First-principles data

Formula	Symmetry	Case	Functional	Remark	Theoretical energy gap [eV]	experiment
Mg2SnPbPAs3	P1	-	PBEsol0	-	1.43	-
CaCu2As2	P-3m1	-	r2SCAN	-	0.00	-
ordered Hg0.5Zn0.5S	Cm	-	DD-RSH-CAM	-	1.93	-
ordered Mg0.25Cd0.25Zn0.5Te0.75S0.25	Cm	-	HSE06	-	1.68	-
TiTaN	P4/mmm	-	PBEsol	-	0.00	-
CeFeGe3	I4mm	ε_[001] = +1%, uniaxial	rev-vdW-DF2	-	0.00	unstrained CeFeGe3 (I4mm): band gap = 0 eV (a metal, no gap)
ordered Ca2SnTe3.5Se0.5	Pm	-	SCAN+rVV10	-	0.00	-
MoPt3	P63/mmc	-	LDA	-	0.00	-
PtCu2Al	P4/mmm	same cell size and shape as NiCu2Al	r2SCAN+rVV10	-	0.00	-
HgCd3S4	R3m	-	LDA	-	0.29	-
La2SbTe	R-3m	-	HSE06	-	0.00	-
InAl3N3As	R3m	under biaxial strain of +1.5% in the (0001) plane, other dimensions fixed	optB86b-vdW	-	0.00	-
Ni2In3	P-3m1	-	PBEsol+DMFT	-	0.00	-
montroydite (HgO)	Pnma	-	rev-vdW-DF2	doubtful: two programs disagree under rev-vdW-DF2	1.03	band gap = 1.9 eV (powder)
Lu2InF7	Cmmm	-	DD-r2SCANH	-	6.82	-
ordered In0.5Ga0.5BiS	Cm	applied [001]–[010] shear of +3.38%	r2SCAN+D4	-	0.64	-